indium(II) sulfide in R-3m by DFT-LDA → V/N 25.2 Å³/atom; vs measured: InS (Pnnm): volume 23.29 Å³/atom (diffraction)
MgCdZnO3 in P21/m by r²SCAN → V/N 10.7 Å³/atom
BaCaMg in I4mm by r²SCAN → V/N 42.3 Å³/atom
ZrCu4ZnAl2 in P4/mmm by r²SCAN → V/N 14.0 Å³/atom
YScInN3 in P3m1, -1% isotropic strain within the (0001) plane by GGA-PBEsol → V/N 12.4 Å³/atom
Li2CdSnS3Se in Cm by HSE → V/N 23.5 Å³/atom
Rb3AuI2 in I4/mmm by r²SCAN-L → V/N 47.4 Å³/atom
V2RhSi2 in P4/mbm by PET-OMat-S (machine-learned potential) → V/N 13.4 Å³/atom
LaMn2Si2 in I4/mmm by GGA-PBEsol → V/N 16.5 Å³/atom; vs measured: volume 17.96 Å³/atom (diffraction)
InGaN2 in P-4m2 by r²SCAN → V/N 13.4 Å³/atom
zircon-type yttrium vanadate by SOGGA11-X → V/N 13.3 Å³/atom; vs measured: volume 13.28 Å³/atom (diffraction)
zircon-type ZrSiO4, +1.5% isotropic strain within the (110) plane by SevenNet-l3i5 (machine-learned potential) → V/N 11.5 Å³/atom; vs measured: unstrained ZrSiO4 (I41/amd): volume 10.97 Å³/atom (diffraction)
In2SeS in R3m by DFT-LDA → V/N 26.1 Å³/atom
thallium(I) hexafluoroarsenate in R-3, +3% isotropic strain within the (11-20) plane by PET-OMat-S (machine-learned potential) → V/N 17.4 Å³/atom
CoIn in Pm-3m by MACE-MPA-0 (machine-learned potential) → V/N 15.3 Å³/atom
Cd4SnTe5 in R-3m by MACE-MPA-0 (machine-learned potential) → V/N 29.6 Å³/atom
Au2MgSiTe4 in I-4 by PBE0+SOC → V/N 30.3 Å³/atom
CePdGa6 in P4/mmm by SevenNet-l3i5 (machine-learned potential) → V/N 19.2 Å³/atom
PtNi2Cu3 in P-6m2 by EAM (force field) → V/N 11.9 Å³/atom
NbMoSi4C6 in P3m1 by HSE12s → V/N 11.2 Å³/atom
Y2ScInN4 in P4mm, -2% isotropic strain within the (001) plane by r²SCAN → V/N 13.2 Å³/atom
Ca2PtP in Amm2 by vdW-DF2 (remark: doubtful: it relaxed to a cell whose proportions differ from the given one's by over 8%) → V/N 24.2 Å³/atom
NiCu2 in I4/mmm, -1.6% strain applied along the [110] axis by optPBE-vdW → V/N 11.7 Å³/atom
BaMnGe in P4/nmm, at 2 GPa by GGA-PBEsol → V/N 25.1 Å³/atom; vs measured: BaMnGe (P4/nmm) at ambient pressure: volume 26.73 Å³/atom (diffraction)